Q: What does PBEsol give for a neutral H interstitial in YGa2Sb (space group P4/mmm) (32-atom cell)?
A: The DOS within ~0.4 eV of E$_F$ is 0.355 states/eV per atom.

Q: What does r2SCAN+D3(BJ) give for Ti2SbTe2 (space group R-3m)?
A: The DOS within ~0.4 eV of E$_F$ is 0.741 states/eV per atom.

Task: estimate the PBEsol result for a neutral manganese monovacancy in C38-type AlMnGe (24 atoms per supercell).
Answer: DOS within ~0.4 eV of E$_F$ 0.473 states/eV per atom, spin polarisation of the electronic states near the Fermi level -20.16 %, total spin moment m$_s$ of the cell 12.8 μ_B and maximum local spin moment 2.197 μ_B

Q: What does r2SCAN+D3(BJ) give for NbMo3S7Se (space group Pm) (remark: doubtful)?
A: The DOS within ~0.4 eV of E$_F$ is 0.254 states/eV per atom.

Task: estimate the HSEsol result for Fe3Ge (space group Pm-3m).
Answer: DOS within ~0.4 eV of E$_F$ 0.314 states/eV per atom, spin polarisation of the electronic states near the Fermi level -17.07 % and maximum local spin moment 2.931 μ_B
In the lab, it shows an ordered moment of 2.2 μB (for Fe, magnetization and Mossbauer spectroscopy).

Q: What does r2SCAN give for zirconium substituting for titanium (site 2 of 2) in Pt$_{12}$CrTi$_3$ (space group P4/mmm, #123) (1 of 6 replaced)?
A: The DOS within ~0.4 eV of E$_F$ is 0.561 states/eV per atom, the spin polarisation of the electronic states near the Fermi level is 30.44 %, the total spin moment m$_s$ of the cell is 7.159 μ_B and the maximum local spin moment is 3.533 μ_B.

Task: estimate the r2SCAN+rVV10 result for a neutral zirconium monovacancy (site 1 of 2) in TiZr$_3$Te$_8$ (space group C2/m, #12) (24 atoms per supercell).
Answer: DOS within ~0.4 eV of E$_F$ 0.488 states/eV per atom

Task: estimate the MS1 result for Ga$_2$AlZr$_6$N$_3$ (space group C2/m, #12).
Answer: DOS within ~0.4 eV of E$_F$ 0.362 states/eV per atom

Task: estimate the AM05 result for Ni$_4$CoFe (space group Pm, #6).
Answer: DOS within ~0.4 eV of E$_F$ 1.062 states/eV per atom, spin polarisation of the electronic states near the Fermi level -57.19 % and maximum local spin moment 2.706 μ_B

Q: What does r2SCAN give for a neutral Cu-on-Ag antisite in W2Ag2CuAl3 (space group P4mm) (32-atom cell)?
A: The DOS within ~0.4 eV of E$_F$ is 0.551 states/eV per atom.

Task: estimate the r2SCAN result for Zr substituting for Ca in Ca2Mg3Ir (space group P63/mmc) (1 in 12).
Answer: DOS within ~0.4 eV of E$_F$ 0.577 states/eV per atom

Q: What does HSE06 give for magnesium substituting for lithium in CaLiSi$_2$ (space group Pnma, #62) (x_Mg = 25%)?
A: The DOS within ~0.4 eV of E$_F$ is 0.192 states/eV per atom.

Q: What does r2SCAN give for Ni substituting for Al in MgLa3Al2 (space group P4/mmm) (1 in 8)?
A: The DOS within ~0.4 eV of E$_F$ is 0.724 states/eV per atom.

Task: estimate the HSE06 result for niobium substituting for titanium in delta′-Ti$_2$N (space group I4$_1$/amd, #141) (1 of 20 replaced).
Answer: DOS within ~0.4 eV of E$_F$ 0.316 states/eV per atom

Q: What does r2SCAN+D3(BJ)-ATM give for a neutral silicon monovacancy in SnCd$_2$SiAs$_4$ (space group I-42m, #121) (32 atoms per supercell)?
A: The DOS within ~0.4 eV of E$_F$ is 0.339 states/eV per atom.

Task: estimate the mBEEF result for TiTe (space group P4/nmm, #129).
Answer: DOS within ~0.4 eV of E$_F$ 0.693 states/eV per atom

Q: What does MGGAC give for antimony substituting for tin (site 2 of 2) in Sn$_2$TaZrS$_8$ (space group P2/m, #10) (1 of 4 replaced)?
A: The DOS within ~0.4 eV of E$_F$ is 0.316 states/eV per atom.

Q: What does LDA give for cobalt substituting for iridium in ZnIrMg$_4$ (space group I4/mcm, #140) (1 of 8 replaced)?
A: The DOS within ~0.4 eV of E$_F$ is 0.428 states/eV per atom.

Q: What does mBEEF give for Rh substituting for W in WP2 (space group Cmc21) (1 in 12)?
A: The DOS within ~0.4 eV of E$_F$ is 0.189 states/eV per atom.

Task: estimate the r2SCAN result for a neutral hafnium monovacancy in Hf$_3$ScN$_4$ (space group Pm-3m, #221) (32 atoms per supercell).
Answer: DOS within ~0.4 eV of E$_F$ 0.222 states/eV per atom

Task: estimate the LDA result for neutral boron in an interstitial position in Ti$_5$Si$_3$ (space group I4/mcm, #140) (32 atoms per supercell).
Answer: DOS within ~0.4 eV of E$_F$ 0.992 states/eV per atom

Q: What does r2SCAN+SOC give for InZn$_2$Mg$_5$ (space group Fmmm, #69)?
A: The DOS within ~0.4 eV of E$_F$ is 0.352 states/eV per atom.

Q: What does PBEsol give for a neutral copper monovacancy (9-fold site) in AlCu$_2$Ag (space group P4mm, #99) (32 atoms per supercell)?
A: The DOS within ~0.4 eV of E$_F$ is 0.278 states/eV per atom.

Task: estimate the HISS result for neutral ruthenium on the germanium site (8-fold site) in Ni$_3$PtRu$_3$Ge$_4$ (space group P3m1, #156) (33 atoms per supercell).
Answer: DOS within ~0.4 eV of E$_F$ 0.483 states/eV per atom

Q: What does LDA give for silver substituting for magnesium in Zn$_4$MgCa$_2$Ge$_3$ (space group P-4m2, #115) (1 of 4 replaced)?
A: The DOS within ~0.4 eV of E$_F$ is 0.216 states/eV per atom.

Task: estimate the r2SCAN+rVV10 result for Sb substituting for Mo (site 2 of 3) in TaMo3Se6Te2 (space group P3m1) (1 in 9).
Answer: DOS within ~0.4 eV of E$_F$ 0.270 states/eV per atom, spin polarisation of the electronic states near the Fermi level -2.56 % and maximum local spin moment 0.355 μ_B

Q: What does PBEsol give for YCuAl (space group P-62m)?
A: The DOS within ~0.4 eV of E$_F$ is 0.540 states/eV per atom.

Task: estimate the HSE06 result for Ca2AgZn3Sn4 (space group C222).
Answer: DOS within ~0.4 eV of E$_F$ 0.205 states/eV per atom

Q: What does OFR2 give for CuLaO$_3$ (space group R-3c, #167)?
A: The DOS within ~0.4 eV of E$_F$ is 0.261 states/eV per atom.

Task: estimate the HSE06 result for a neutral O vacancy in Sc6In2O (space group Fm-3m) (36-atom cell).
Answer: DOS within ~0.4 eV of E$_F$ 0.881 states/eV per atom

Task: estimate the PBEsol result for lead substituting for molybdenum in AlPd$_6$Mo (space group P4/mmm, #123) (1 of 4 replaced).
Answer: DOS within ~0.4 eV of E$_F$ 0.631 states/eV per atom, total spin moment m$_s$ of the cell 0.000 μ_B, maximum local spin moment 0.000 μ_B and spin polarisation of the electronic states near the Fermi level 10.45 %

Q: What does PBEsol give for nickel substituting for zinc in ZnRuTi$_2$ (space group P4/mmm, #123) (1 of 8 replaced)?
A: The DOS within ~0.4 eV of E$_F$ is 0.644 states/eV per atom.